First-principles data

According to DFT (r2SCAN), a slab cut parallel to the (11-20) plane of MnCuGa (t ≈ 8 Å, outermost Cu atoms replaced with Ag) has a density of states within about 0.2 eV of the Fermi level of 0.508 states/eV per atom, a spin polarisation near the Fermi level of -44.99 % and a largest spin moment on one atom of 3.901 μB. According to DFT (r2SCAN), a (010)-oriented Ga2Al2AsSb3 surface (Cm) (4.3 Å thin film) has an ionization potential of 5.31 eV. According to DFT (r2SCAN), the (010) surface of Mg2YNi (Cmcm) (9.9 Å film) has a density of states within about 0.2 eV of the Fermi level of 0.594 states/eV per atom. According to DFT (r2SCAN), Mn(Cr) in Ta3W4Cr (P4/mmm) (1-in-4 replacement) has a density of states within about 0.4 eV of the Fermi level of 0.528 states/eV per atom. At the rMS-RPBEl level, Rh(V) in A15 V3Au (1-in-24 replacement) shows a density of states within about 0.4 eV of the Fermi level of 1.283 states/eV per atom. At the hybrid DFT (HSE06) level, a (11-20)-oriented SrAuBi surface (P-6m2) (11.9 Å thin film) shows a density of states within about 0.2 eV of the Fermi level of 0.199 states/eV per atom. According to DFT (r2SCAN), Mg(Ge) in A15 Mo3Ge (1-in-8 replacement) has a lattice constant a of 4.942 Å, a mean distance from the doped site to its 12 nearest neighbours of 2.785 Å and a change in volume per atom of 0.491 %. In the lab, Al0.5In0.5P (alloy, F-43m) shows a smallest direct gap of 2.69 eV (film, 5 K). At the GW (G0W0 from r2SCAN) level, InAlP2 (Cm) shows a calculated widest gap near the Fermi level of 2.143 eV and a calculated gap between filled and empty levels of 2.143 eV. According to SevenNet-0 (machine-learned potential), a (100)-oriented Li2HgSiSe4 surface (I-42m) (11.4 Å thin film) has a surface energy of 0.30 J/m². According to r2SCAN+SOC, a (110)-oriented MgTaIrZn surface (F-43m) (8.9 Å thin film) has a surface energy of 1.86 J/m². According to SOGGA11, Fe(Al) (next to 8 Al, 1 Cu, 2 Ti and 1 W) in Ti2WCuAl8 (Amm2) (1-in-24 replacement) has a density of states within about 0.4 eV of the Fermi level of 0.448 states/eV per atom, a spin polarisation near the Fermi level of -6.96 %, a net spin moment of the cell of 1.435 μB and a largest spin moment on one atom of 1.464 μB. At the vdW-DF3-opt1 level, a (001)-oriented Sr4Zn surface (I4/m) (8.0 Å thin film) shows a work function of 2.74 eV. According to vdW-DF-C09, BaSn3O4 (P-62c) has a calculated widest gap near the Fermi level of 1.788 eV and a calculated gap between filled and empty levels of 1.788 eV. At the DFT (PBEsol) level, Mg2LaNi9 (R-3m) shows a density of states within about 0.4 eV of the Fermi level of 1.111 states/eV per atom, a spin polarisation near the Fermi level of -9.12 % and a largest spin moment on one atom of 0.123 μB. At the SevenNet-l3i5 (machine-learned potential) level, Cu substituting for Ir in Sc4IrBi2 (C2/c) (1 in 4) shows a substitution energy of 1.66 eV. At the r2SCAN+rVV10 level, MnRe5Cd2Ge4 (Cmmm) (remark: not the ground state) shows a net moment of 0.30 μB per atom. According to DFT (PBEsol), a (11-20)-oriented Sc4Ru2ZnGa surface (R-3m) (6.9 Å thin film) has a surface energy of 1.60 J/m². At the hybrid DFT (HSE06) level, the (11-20) surface of Zr2O (P-3m1) (8.2 Å film) shows a work function of 2.82 eV. As measured, TiPd2In (Fm-3m) has a = 6.365 Å. At the DFT (r2SCAN) level, TiPd2In (Fm-3m) shows a lattice constant a of 6.401 Å. According to hybrid DFT (HSE06), Sr3CaSn2O8 (Amm2) has a calculated band gap of 4.52 eV. At the hybrid DFT (HSE06) level, a slab cut parallel to the (001) plane of TiNiAl2 (thickness ≈ 12 Å, indices referred to the ordered cell, Ge substituted for the outermost Al) shows a density of states within about 0.2 eV of the Fermi level of 0.481 states/eV per atom. According to vdW-DF-C09, Hg(Cd) in Y2CdGe2 (P4/mbm) (1-in-6 replacement) has a density of states within about 0.4 eV of the Fermi level of 0.323 states/eV per atom. At the DFT (r2SCAN) level, Fe(Zn) (site 1 of 3) in Hg2Zn3Se5 (Cm) (1-in-9 replacement) shows a net spin moment of the cell of 4.087 μB and a largest spin moment on one atom of 3.461 μB. According to vdW-DF, Sr2VInAl2S8 (P-42m) has a net moment of 0.14 μB per atom.